Formula & Space group & System & experiment & Theory & Remark & Result \\
\hline
LaPt$_{2}$Zn$_{2}$ & P4/mmm & - & - & DFT-r2SCAN & - & room-temperature resistivity 20.1 μΩ cm \\
MgTi2C & R3m & - & - & MACE-MPA-0 (machine-learned potential) & without LO-TO splitting & ω$_{max}$(Γ) 535 cm⁻¹ \\
NaHg2GaS4 & I-42m & - & - & DFT-HSE06 & - & formation energy from the elements -0.66 eV per atom \\
MgZn$_{4}$SeTe$_{4}$ & Imm2 & - & - & DFT-PBEsol & - & compression modulus 49 GPa \\
ScPtGa & P$\bar{6}$2m & - & - & vdW-DF-cx & - & density of electronic states g(E) within roughly 0.2 eV on either side of the Fermi level 0.645 states/eV per atom \\
RbIrS$_{2}$ & R$\bar{3}$m & in the KIrS$_{2}$ lattice & - & r²SCAN+D3(BJ)-ATM & - & minimum optical phonon frequency ω$_{min}$ at the Γ point (imaginary modes negative) 96.36 cm⁻¹; orientationally averaged electronic relative permittivity ε$_{r}$,∞ 8.129; polarization-averaged long-wavelength refractive index 2.851 \\
In$_{5}$As$_{2}$Sb$_{3}$ & R3m & - & - & DFT (LDA) & - & density of electronic states g(E) within roughly 0.2 eV on either side of the Fermi level 0.045 states/eV per atom \\
MgHg2Zn2Se5 & I-4m2 & - & - & DFT-r2SCAN & - & formation energy from the elements -0.71 eV per atom \\
RbAlSi & P6$_{3}$/mmc & in the KAlSi lattice & - & DFT-r2SCAN & - & calculated direct band gap 0.750 eV \\
Sr$_{4}$ZnIn & P4/mmm & uniaxial ε_[001] = +2.4%, ε$_{⊥}$ = 0 & - & DFT-r2SCAN & without LO-TO splitting & ω$_{max}$(Γ) 107 cm⁻¹ \\
PtTiTe3S & P3m1 & on the lattice of PtPdTe3S & - & v2-sregTM & - & density of electronic states g(E) within roughly 0.2 eV on either side of the Fermi level 0.605 states/eV per atom; DOS spin polarization near E$_{F}$ 72.02 %; largest atomic spin magnetic moment 0.357 μ_B \\
ZrHfRu & I4mm & - & - & DFT-r2SCAN & - & volumetric mass density 10.95 g/cm3; mean nearest-neighbour (NN) spacing 2.805 angstrom; length of lattice vector a 3.265 angstrom; lattice constant c 10.55 angstrom; mean bond length between the Hf site and its 13 nearest neighbours 3.064 angstrom \\
Ta$_{2}$SiC & R$\bar{3}$m & in the Ta$_{2}$GaC lattice & - & r²SCAN+D3(BJ) & - & density of electronic states g(E) within roughly 0.2 eV on either side of the Fermi level 0.644 states/eV per atom; average band velocity magnitude at E$_{F}$ 5.237 10⁵ m/s \\
Sc2AlInO6 & P21/c & - & - & DFT-PBEsol & - & ε(0) 29.4 \\
HfZrCo$_{4}$ & F$\bar{4}$3m & - & - & DFT-r2SCAN & - & formation energy from the elements -0.17 eV per atom \\
GaAl$_{4}$BP$_{6}$ & Cm & - & - & DFT-PBEsol & - & average electron effective mass 0.38 m_e \\
RbCu$_{2}$VS$_{4}$ & Ama2 & +4.5% shear deformation between [100] and [010] & - & DFT-PBEsol & - & minimum optical phonon frequency ω$_{min}$ at the Γ point (imaginary modes negative) 47.80 cm⁻¹ \\
ReFePd & P3m1 & on the lattice of ReFeNi & - & HLE17 & - & density of electronic states g(E) within roughly 0.2 eV on either side of the Fermi level 0.999 states/eV per atom; average band velocity magnitude at E$_{F}$ 3.704 10⁵ m/s \\
Ir$_{3}$In$_{2}$Al & P4/mmm & - & - & PET-OMAD-S (machine-learned potential) & - & compression modulus 198 GPa \\
Ag$_{2}$InGaTe$_{4}$ & I$\bar{4}$2m & - & - & DFT-r2SCAN & - & V/N 32.3 Å³ per atom \\
Mn2OsSi & Pmmm & +2.4% biaxial strain in the (100) plane, other dimensions held & - & PBEsol+SOC & doubtful & magnetic moment per atom 0.50 Bohr magnetons per atom \\
TaVSi$_{2}$ & P2/m & - & - & TM & - & formation energy from the elements -0.40 eV per atom \\
Rh$_{4}$Zn$_{3}$Al & I4/mmm & - & - & SevenNet-l3i5 (machine-learned potential) & - & V/N 13.9 Å³ per atom \\
HfTiAu$_{2}$ & P4mm & - & - & RPA@r²SCAN & - & formation energy from the elements -0.48 eV per atom \\
InGaP2 & Cmmm & - & - & r²SCAN+D3(BJ)-ATM & - & maximum zone-centre vibrational frequency of the computational cell 384.8 cm⁻¹; E$_{mix}$ (ref. GaP and InP, both P42/mnm) 17.91 meV per atom \\
LaCoGa$_{5}$ & P4/mmm & - & - & GAM & - & V/N 18.8 Å³ per atom \\
wurtzite cadmium(II) selenide & P6$_{3}$mc & at p = 0.5 GPa & CdSe (P63mc) at ambient pressure: band gap = 1.7 eV (300 K) & DFT-HSE06 & - & calculated direct band gap 1.585 eV \\
Hf4TeSe3 & C2 & - & - & DFT-PBEsol & - & V/N 19.9 Å³ per atom \\
Rb2GaH5 & I4mm & on the lattice of Rb2AuH5 & - & DFT-r2SCAN & - & ε(0) 7.0 \\
dibarium stannate & Fddd & - & Ba2SnO4 (I4/mmm): volume = 16.17 Å³/atom (diffraction) & SCAN+rVV10 & - & V/N 19.9 Å³ per atom \\
LiHgBr$_{3}$ & C2/m & (001) plane strained biaxially by -0.5% & - & rVV10 & without LO-TO splitting & ω$_{max}$(Γ) 272 cm⁻¹ \\
CaPtN & P4$_{2}$/mmc & (110) plane strained biaxially by +1.5% & - & DFT-r2SCAN & - & V/N 17.1 Å³ per atom \\